Computed values

Formula, Space group, System, Theory, Remark, Result, experiment
AlB2-type magnesium diboride, -, +4.5% uniaxial deformation along [1-100], PET-OMAD-S (machine-learned potential), without LO-TO splitting, highest phonon wavenumber at q = 0 (without LO–TO splitting) 745 1/cm, -
TiReB, Fmmm, -, DFT-PBE, -, calculated density 11.50 g/cm3; average nearest-neighbor distance 2.347 Å; cell length a 4.661 Å; b-axis length 7.636 Å; lattice parameter c 7.950 Å; average of the 15 shortest interatomic distances from the Ti site 2.728 Å, -
Cs4Au6S5, P31m, +1.5% uniaxial strain along [0001], PET-OMat-S (machine-learned potential), -, cell volume per atom 36.3 Å^3/atom, unstrained Cs4Au6S5 (P31m): volume = 32.04 Å³/atom (diffraction)
AlYO3, P3m1, 6 GPa, revPBE, without LO-TO splitting, highest phonon wavenumber at q = 0 (without LO–TO splitting) 739 1/cm, -
AuZnP3, C2/m, +3% uniaxial deformation along [100], SevenNet-0 (machine-learned potential), -, cell volume per atom 19.1 Å^3/atom, -
Sr2NbZrO6, P4/mmm, -, SevenNet-l3i5 (machine-learned potential), -, VRH shear modulus G 69.78 GPa; VRH Young's modulus 182.0 GPa; c11 311.6 GPa; c12 79.13 GPa; c13 76.47 GPa; c33 304.5 GPa, -
ordered Sn0.5Ge0.25Si0.25, Pmm2, biaxially strained by +0.75% in the (001) plane, GFN1-xTB (tight binding), -, cell volume per atom 27.8 Å^3/atom, -
layered perovskite Sr2MoO4, -, biaxially strained by -1.6% in the (100) plane, SevenNet-l3i5 (machine-learned potential), -, strain energy E_s 5.028 meV atom⁻¹; average of the two in-plane principal stresses (tension taken as positive) -3.025 GPa, -
Ba2MnVO6, Fm-3m, -, DFT-r2SCAN, -, largest on-site spin moment 3.780 μB, -
simple cubic elemental antimony, -, -, optB88-vdW, -, cell volume per atom 30.4 Å^3/atom, volume = 31.55 Å³/atom (diffraction)
InGaAlAs3, P3m1, -, AM05, -, VRH shear modulus G 35.85 GPa; VRH Young's modulus 90.45 GPa; c11 115.9 GPa; c12 38.24 GPa; c13 32.88 GPa, -
Cs2Pb2Cl3IBr2, Pmm2, +1% biaxial strain in the (001) plane, PET-MAD-S 1.6 (machine-learned potential), -, strain energy E_s 1.098 meV atom⁻¹; average of the two in-plane principal stresses (tension taken as positive) 0.429 GPa, -